| crystal | symmetry | case | functional | remark | result | expt. |
|---|---|---|---|---|---|---|
| ZrTiVN₃ | P3m1 | - | WC | doubtful: it includes the strain energy of another functional's geometry | formation enthalpy -1.63 eV per atom | - |
| C₁₅Bi₂O₁₅W₃ | P-1 | 1.5 GPa | r²SCAN+rVV10 | - | a-axis lattice constant 6.576 angstrom; lattice constant b 10.38 angstrom; c 16.42 angstrom; crystallographic density Dx 4.330 g/cm^3; mean NN distance 1.316 angstrom; d_min(O–first shell) 1.142 angstrom | C15Bi2O15W3 (P-1): a = 6.927, b = 10.853, c = 17.25 Å (X-ray diffraction, on the paper's own axes) |
| YMn2SnSi | I4mm | - | PBEsol+DMFT | not the ground state | largest long-lived d-shell local moment in the paramagnetic state 2.324 μ_B; largest instantaneous d-shell magnetic moment 2.844 μ_B | - |
| beta-Zn₂V₂O₇ | C2/m | - | PET-OMat-S (machine-learned potential) | - | cell volume per atom 13.1 Å^3/atom | volume 12.71 Å³/atom (diffraction) |
| In₅GaN₃As₃ | P3m1 | 5 GPa | MACE-MPA-0 (machine-learned potential) | - | cell volume per atom 16.7 Å^3/atom | - |
| PtRuNiSi₃ | Pm | - | DFT (PBEsol) | - | formation enthalpy -0.60 eV per atom | - |
| CoNi₈ | I4/mmm | - | hybrid DFT (HSE06) | - | calculated energy band gap 0.00 eV | - |
| Y₄GaScN₆ | C2/m | - | DFT (PBEsol) | - | me* 0.25 m_0 | - |
| SrCrFeP₂ | I-4m2 | - | DFT (r2SCAN) | - | formation enthalpy -0.76 eV per atom | - |
| Zr₄BN₃ | Pm-3m | - | DFT (PBEsol) | - | density of states within about 0.2 eV of the Fermi energy 0.314 states/eV per atom | - |
| SnZn3Se4 | I4/mmm | - | DFT (PBEsol) | - | cell volume per atom 20.3 Å^3/atom | - |
| Sc₂Cu₂Ga | P4/mbm | +2.4% [110] uniaxial strain | DFT-LDA | - | calculated energy band gap 0.00 eV | - |
| SnGeSi₄ | P-3m1 | - | SevenNet-l3i5 (machine-learned potential) | - | formation enthalpy 0.08 eV per atom | - |
| MgZr₃N | Pm-3m | - | DFT (PBEsol) | - | bulk elastic modulus 136 GPa | - |
| HfPtGe | Pnma | +1.5% (010) biaxial strain | hybrid DFT (HSE06) | - | calculated energy band gap 0.00 eV | - |
| Pb3Zn2Te5 | Cm | - | DFT (PBEsol) | - | crystallographic density Dx 7.238 g/cm^3; mean NN distance 2.771 angstrom; a-axis lattice constant 16.16 angstrom; lattice constant b 4.442 angstrom; c 11.29 angstrom; cell angle beta (conventional cell) 128.1 deg | - |